{"compound": "rock-salt CsBr", "method": "GGA-PBEsol", "V/N [Å3/atom]": 47}
{"compound": "CaF2-type PtAl2", "measured": "volume = 17.20 Å³/atom (diffraction)", "method": "PBE+rVV10L", "V/N [Å3/atom]": 17}
{"compound": "alpha-Sn", "system": "pressure: 6 GPa", "measured": "Sn (alpha (diamond cubic), Fd-3m): highest zone-centre phonon = 196.7 cm⁻¹ (film, 300 K, Raman mapping)", "method": "GGA-PBE", "remark": "without LO-TO splitting", "highest optical phonon frequency at Γ [cm-1]": 205}
{"compound": "Rb2PtC2", "space_group": "P-3m1", "measured": "a = 5.369, c = 5.224 Å (diffraction)", "method": "GGA-PBEsol", "a-axis lattice constant [angstrom]": 5.350, "length of lattice vector c [angstrom]": 5.189, "ρ_calc [g/cm^3]": 5.035, "avg. NN distance rNN [angstrom]": 2.156, "d_min(Pt–first shell) [angstrom]": 1.956, "d_max from Pt to its first coordination shell [angstrom]": 1.956}
{"compound": "CaPt5", "space_group": "#191", "method": "r2SCAN meta-GGA", "mean density of states in a window of roughly ±0.2 eV centred on EF [states/eV per atom]": 0.549}
{"compound": "chalcopyrite AgAlS2", "method": "PET-OMAD-S (machine-learned potential)", "compression modulus [GPa]": 71}
{"compound": "LiBaAs", "space_group": "P-6m2", "system": "at 0.5 GPa", "method": "r2SCAN meta-GGA", "V/N [Å3/atom]": 27}
{"compound": "YAu", "space_group": "#221", "system": "same cell size and shape as LuAu", "method": "GGA-PBE", "mean density of states in a window of roughly ±0.2 eV centred on EF [states/eV per atom]": 0.625, "average Fermi velocity [10⁵ m/s]": 6.059}